Formula; Symmetry; Theory; Energy of formation [eV per atom]; experiment
orthorhombic Ga1 Mg1 Sc1; Cmcm, #63; r2SCAN; -0.39; -
L12 TiPd₃; Pm3̄m, #221; r2SCAN; -0.65; TiPd3 (P63/mmc): formation enthalpy = -260 kJ/mol, or -0.6737 eV/atom (powder, direct synthesis calorimetry)
tetragonal Cr2 Pt1 Rh1; P4/mmm, #123; PBE; -0.22; -
rhombohedral Bi1 S3 Si1; R3̄, #148; r2SCAN+rVV10; -0.55; -
hexagonal Gd2 N1 Tl1; P6₃/mmc, #194; r2SCAN; -1.08; -
orthorhombic Be1 C2 Ca1; Amm2, #38; r2SCAN; 0.01; -
alpha-GeSe; Pnma; r2SCAN+rVV10; -0.21; formation enthalpy = -50.3 kJ/mol (298.15 K, fluorine combustion calorimetry)
rhombohedral As2 Eu3 O8; R3̄m, #166; r2SCAN; -2.45; -